A15 V3Pt, (001) in-plane biaxial strain of +0.8% / r²SCAN / atomic volume: 13.8 Å3/atom; vs measured: unstrained V3Pt (Pm-3n): volume 13.95 Å³/atom (diffraction)
Ca2MgPAs (Cmc21) / r²SCAN / atomic volume: 24.5 Å3/atom
ZnGa2STe2Se (P1) / r²SCAN / average high-frequency dielectric constant: 7.577 / static refractive index n(0) averaged over directions: 2.753
TaPd6Al (P4/mmm) / EAM (force field) / elastic stiffness coefficient c44: 57.42 GPa / ν_VRH: 0.432 / polycrystalline longitudinal sound velocity: 3.965 km s⁻¹ / polycrystalline transverse sound velocity: 1.374 km s⁻¹ / Debye temperature from elastic constants: 186.8 K